PET-OMat-S (machine-learned potential) predicts that ordered K₀.₇₅Na₀.₂₅Hg₂ (space group P3m1) has a V/N of 31.3 Å3/atom. DFT (PBEsol) predicts that an isolated sheet of lithium bromide has a mean in-plane stiffness (2D Young's modulus) of 9.41 N/m. PBE+U gives NaCdFe2F9 (space group C2/c) an a of 7.503 angstrom, a cell length b of 11.99 angstrom, a c-axis lattice parameter of 7.605 angstrom and a β (conventional cell) of 99.10 degrees. As measured, GeO2 (P42/mnm) has a volume of 9.22 Å³/atom (diffraction). DFT (PBE) gives tetragonal germanium dioxide a V/N of 9.9 Å3/atom. DFT (PBEsol) predicts that LuCuAsI (space group P3m1) has a ρ of 7.018 g cm⁻³, a mean nearest-neighbour (NN) spacing of 2.483 angstrom, an a of 4.206 angstrom, a c-axis lattice parameter of 6.801 angstrom and an average distance from the As site to the atoms in its nearest-neighbour shell of 2.286 angstrom. PBE+U gives Fe3Sb4O6F6 (space group I-43m) a magnetic moment of 0.63 Bohr magnetons per atom. DFT (r2SCAN) gives ordered Sc₀.₅In₀.₅N (space group R-3m) a lowest optical-branch frequency at the BZ center (negative for an imaginary mode) of 137.8 1/cm. When unstrained Li2SO4 (P21/c) is measured, the volume is 11.70 Å³/atom (diffraction). DFT (PBEsol) gives β-lithium sulfate (space group P2₁/c) (ε_[010] = -2.25%, uniaxial) a V/N of 11.8 Å3/atom. As measured, unstrained NaNO2 (ferroelectric, Imm2) has a highest zone-centre phonon of 1320 cm⁻¹ (298 K, nu1 internal mode, A1; only TO frequencies listed). DFT (PBEsol) predicts that sodium nitrite (space group Imm2) (+1.6% strain along the [001] axis, no transverse cell relaxation) (remark: without LO-TO splitting) has a highest phonon wavenumber at q = 0 (without LO–TO splitting) of 1340 1/cm. DFT (PBEsol) gives titanium nitride (space group P6₃/mmc) a density of states within about 0.2 eV of the Fermi energy of 0.370 states/eV per atom. PET-MAD-S 1.6 (machine-learned potential) predicts that ordered Sn₁.₅Ge₀.₅C (space group I-4m2) has a lowest optical-branch frequency at the BZ center (negative for an imaginary mode) of 47.24 1/cm. When unstrained SiO2 (amorphous, fused silica) is measured, the band gap is 9.0 eV (298 K). HSE06@PBE gives beta-cristobalite silica (space group Fd-3m) (ε_[001] = +1.2%, uniaxial) a calculated E_gap of 7.20 eV.